MgAgCu2 (I4/mmm)
functional: MACE-MPA-0 (machine-learned potential)
volume: 15.0 Å³ per atom

NiRu2 (P-62m)
functional: MACE-MPA-0 (machine-learned potential)
volume: 13.0 Å³ per atom

Ag2BaS2 (P-3m1)
functional: HSE06
volume: 24.2 Å³ per atom
experiment: volume = 23.97 Å³/atom (diffraction)

CrSr2O2Cl2 (I4/mmm)
functional: SevenNet-l3i5 (machine-learned potential)
remark: not the ground state
volume: 19.0 Å³ per atom

ZrNi5 (Cmmm)
functional: EAM (force field)
volume: 12.0 Å³ per atom

Pb2Ge3C (Cm), at 4 GPa
functional: r²SCAN+rVV10+SOC
volume: 22.3 Å³ per atom

monoclinic copper germanium sulphide, +1% biaxial strain in the (010) plane
functional: PBEsol
volume: 18.1 Å³ per atom

Pt3K2Se4 (Fmmm)
functional: vdW-DF-cx
volume: 25.6 Å³ per atom

Au8TiZr (P4/m)
functional: PBEsol
volume: 17.0 Å³ per atom

KCsTe (F-43m)
functional: r²SCAN+D3(BJ)-ATM
volume: 52.5 Å³ per atom

WRu4Al3 (I4/mmm), -1.5% uniaxial strain along [100]
functional: HSE06
volume: 13.4 Å³ per atom

YScAlN3 (P3m1), +2% uniaxial strain along [0001]
functional: PET-OMat-S (machine-learned potential)
volume: 11.7 Å³ per atom